{"compound": "SnSi5Ge6", "space_group": "Pmm2", "method": "GLLB-SC", "computed minimum direct band gap [eV]": 0.528}
{"compound": "LuOs2Si2", "space_group": "I4/mmm", "system": "(100) biaxial strain, ε∥ = +3%, ε⊥ = 0", "method": "PET-OMat-S (machine-learned potential)", "strain energy per atom [meV/atom]": 34.77, "⟨σ∥⟩ (tension positive) [GPa]": 10.48}
{"compound": "V3Pt", "space_group": "Pm-3n", "experimental value": "volume 13.95 Å³/atom (diffraction)", "method": "LAK", "mean atomic volume [A^3/atom]": 14.0}
{"compound": "CdCoO2", "space_group": "R-3m", "system": "-3.6% biaxial strain in the (11-20) plane", "method": "MACE-MPA-0 (machine-learned potential)", "strain energy per atom [meV/atom]": 24.53, "⟨σ∥⟩ (tension positive) [GPa]": -9.242}
{"compound": "Ni3Sn2Sb2", "space_group": "C2/m", "system": "-1% (100) biaxial strain", "method": "DFT-PBEsol", "cell parameter a [Å]": 12.18, "lattice parameter b [Å]": 3.978, "cell parameter along the c axis [Å]": 5.256, "mass per unit volume [g/cm^3]": 8.852, "mean distance to the closest neighbouring atom [Å]": 2.562, "minimum distance from Sb to its nearest neighbors [Å]": 2.588}
{"compound": "La2RuGaO6", "space_group": "P4/mmm", "system": "at 3 GPa", "method": "DFT-PBEsol", "net magnetization [μ_B/atom]": 0.04}
{"compound": "HfWVC3", "space_group": "P-3m1", "system": "P-3m1 order with 0% unlike pairs", "method": "PET-OMat-S (machine-learned potential)", "mean atomic volume [A^3/atom]": 10.7}
{"compound": "Na", "space_group": "Im-3m", "experimental value": "density 0.971 g/cm³ (cubic, 298 K), a = 4.225 Å (bcc, at low temperature)", "method": "DFT-PBE", "mass per unit volume [g/cm^3]": 1.030, "mean distance to the closest neighbouring atom [Å]": 3.638, "cell parameter a [Å]": 4.201, "average Na-site bond length (8 nearest neighbors) [Å]": 3.638}